[PET-OMAD-S (machine-learned potential)] V5Ru in Cmmm, biaxial ε∥ = +1.5%, (100) plane (remark: without LO-TO splitting): highest Γ-point phonon frequency = 300 cm⁻¹
[LDA] cyclohexaselenium (Se) (remark: without LO-TO splitting): highest Γ-point phonon frequency = 195 cm⁻¹; vs measured: Se (P3221): highest zone-centre phonon 237 cm⁻¹ (Raman-active A1 mode)
[r2SCAN] VMn3Ge2C2 in P3m1 (remark: without LO-TO splitting): highest Γ-point phonon frequency = 634 cm⁻¹
[PBEsol] MgSnZn2Te4 in I-4 (remark: without LO-TO splitting): highest Γ-point phonon frequency = 230 cm⁻¹
[rVV10] SnBr2I2 in C2/c (remark: without LO-TO splitting): highest Γ-point phonon frequency = 238 cm⁻¹
[PET-MAD-S 1.6 (machine-learned potential)] TaTiSi in I4/mmm (remark: without LO-TO splitting): highest Γ-point phonon frequency = 398 cm⁻¹
[rVV10] VSnS2Se2 in P-3m1, biaxial ε∥ = +1%, (0001) plane (remark: without LO-TO splitting): highest Γ-point phonon frequency = 335 cm⁻¹
[r2SCAN] ordered CaZnGe0.5Sn0.5 in P-6m2 (remark: without LO-TO splitting): highest Γ-point phonon frequency = 234 cm⁻¹
[PBEsol] Au2HgGeS2Te2 in C2 (remark: without LO-TO splitting): highest Γ-point phonon frequency = 339 cm⁻¹
[PBEsol] ordered LiMgAl0.5Ga0.5O3 in C2 (remark: without LO-TO splitting): highest Γ-point phonon frequency = 603 cm⁻¹
[SevenNet-0 (machine-learned potential)] CuCd2GaTe4 in I-42m (remark: without LO-TO splitting): highest Γ-point phonon frequency = 172 cm⁻¹
[PBEsol] TaPt in P4/mmm (remark: without LO-TO splitting): highest Γ-point phonon frequency = 162 cm⁻¹
[r2SCAN] ordered PbSn0.5Ge0.5P2 in I-4 (remark: without LO-TO splitting): highest Γ-point phonon frequency = 356 cm⁻¹
[PBEsol] NiAs-type TiS, (10-10)-plane biaxial strain: -2.4%, cell clamped out of plane (remark: without LO-TO splitting): highest Γ-point phonon frequency = 397 cm⁻¹
[r2SCAN] SrZn2F6 in P-31m, uniaxially strained by -2% along [1-100] (remark: without LO-TO splitting): highest Γ-point phonon frequency = 452 cm⁻¹
[HSE06] K3AgO2 in Ibam (remark: without LO-TO splitting): highest Γ-point phonon frequency = 433 cm⁻¹
[r2SCAN] ordered SrSe0.75Te0.25 in I4/mmm (remark: without LO-TO splitting): highest Γ-point phonon frequency = 165 cm⁻¹
[r2SCAN+rVV10] ordered Sn0.75Ge0.25S in Pm, same cell size and shape as Sn3GeSe4 (remark: without LO-TO splitting): highest Γ-point phonon frequency = 312 cm⁻¹
[LDA] CaP2 in P21/m (remark: without LO-TO splitting): highest Γ-point phonon frequency = 410 cm⁻¹
[PBEsol] Zr4Si2CN in P-3m1, (0001)-plane biaxial strain: -2.25%, cell clamped out of plane (remark: without LO-TO splitting): highest Γ-point phonon frequency = 609 cm⁻¹
[MACE-MPA-0 (machine-learned potential)] HfRuIrAl in F-43m, -1% uniaxial strain along [111] (remark: without LO-TO splitting): highest Γ-point phonon frequency = 300 cm⁻¹
[PBEsol] rhombohedral PbZrO3 in R3m (remark: without LO-TO splitting): highest Γ-point phonon frequency = 558 cm⁻¹
[HSE06] ScY4N5 in I4/m, same cell size and shape as ScIn4N5 (remark: without LO-TO splitting): highest Γ-point phonon frequency = 599 cm⁻¹
[r2SCAN] SrTiIrGa in F-43m (remark: without LO-TO splitting): highest Γ-point phonon frequency = 217 cm⁻¹
[GFN1-xTB (tight binding)] TiSe2 in P42/mnm (remark: doubtful: it relaxed to a cell whose proportions differ from the given one's by over 8%; without LO-TO splitting): highest Γ-point phonon frequency = 267 cm⁻¹
[PBEsol] WNi4 in I4/m (remark: without LO-TO splitting): highest Γ-point phonon frequency = 272 cm⁻¹
[HISS] ordered Mg0.25Hg0.5Zn0.25Se in R3m (remark: without LO-TO splitting): highest Γ-point phonon frequency = 306 cm⁻¹
[r2SCAN] AuGeAs2 in C2/m, biaxial ε∥ = +0.75%, (010) plane (remark: without LO-TO splitting): highest Γ-point phonon frequency = 257 cm⁻¹
[r2SCAN+D3(BJ)] NaScH4 in Cmcm (remark: without LO-TO splitting): highest Γ-point phonon frequency = 1513 cm⁻¹
[r2SCAN] Co2NiAl in P4/mmm, uniaxially strained by -3% along [110] (remark: without LO-TO splitting): highest Γ-point phonon frequency = 393 cm⁻¹
[HSE06] ordered ZnS0.5Te0.5 in P3m1, biaxial ε∥ = +1.2%, (11-20) plane (remark: without LO-TO splitting): highest Γ-point phonon frequency = 321 cm⁻¹
[HSE06] Ca2HfOS3 in Immm (remark: without LO-TO splitting): highest Γ-point phonon frequency = 524 cm⁻¹